[PBEsol] GaAlN2 [P3m1], (0001) biaxial strain, ε_∥ = +2%, ε_⊥ = 0: mean distance to the nearest neighbour = 1.932 Å, shortest distance from N to its first shell of neighbours = 1.912 Å, longest distance from N to its first shell of neighbours = 1.979 Å
[LDA] TaS2, sheet: lattice constant a = 3.307 Å, mean distance to the nearest neighbour = 2.447 Å, height between the outermost atoms = 3.060 Å, shortest distance from Ta to its first shell of neighbours = 2.447 Å, longest distance from Ta to its first shell of neighbours = 2.447 Å
[SevenNet-l3i5 (machine-learned potential)] Ge2ZrHfO6 [P4/mmm]: formation energy = -2.03 eV/atom
[SevenNet-0 (machine-learned potential)] CdMnSe2 [P3m1] (remark: without LO-TO splitting): highest zone-center phonon = 209 cm-1
[r2SCAN+D4] Al4Te2SeS [P3m1], at p = 4 GPa: volume = 24.6 Å³/atom
[PBE] w-BN [P63mc], -0.8% biaxial strain in the (11-20) plane: volume = 5.9 Å³/atom [observed: unstrained BN (F-43m): volume = 5.91 Å³/atom (diffraction)]
[LAK] YAl3N4 [Pm-3m], cell parameters taken from YSc3N4: calculated band gap = 1.00 eV
[LDA] In3Ga3As5Sb [Cm]: volume = 25.7 Å³/atom